Calculated properties

| Formula | Space group | Functional | Volume [Å³ per atom] | lab value |
|---|---|---|---|---|
| FeSi2 | Cmce | DFT (r2SCAN) | 12.2 | volume = 12.54 Å³/atom (diffraction) |
| Cu2CaO4 | I4_1/a, tetragonal | r²SCAN+rVV10 | 10.8 | - |
| PdMn2B | Cmcm, orthorhombic | DFT (r2SCAN) | 11.9 | - |
| Pd2Th3Si4 | C2/m, monoclinic | DFT (r2SCAN) | 21.1 | - |
| Mn7F16 | R-3 | r²SCAN+U | 13.6 | - |
| KNaO2H2 | P2_1/m, monoclinic | DFT (r2SCAN) | 12.2 | - |
| Heusler FeCo2Ge | - | DFT (PBEsol) | 11.3 | - |
| PbMn2 | Cmcm, orthorhombic | DFT (r2SCAN) | 19.4 | - |
| AlSe | R3m, rhombohedral | r²SCAN+rVV10 | 25.0 | - |
| TaVAl | Imma | DFT (r2SCAN) | 15.4 | - |
| Cr3AlMn2S8 | R-3m, rhombohedral | DFT (r2SCAN) | 18.5 | - |
| Fe3GaSi2 | P-3m1 | DFT (r2SCAN) | 10.6 | - |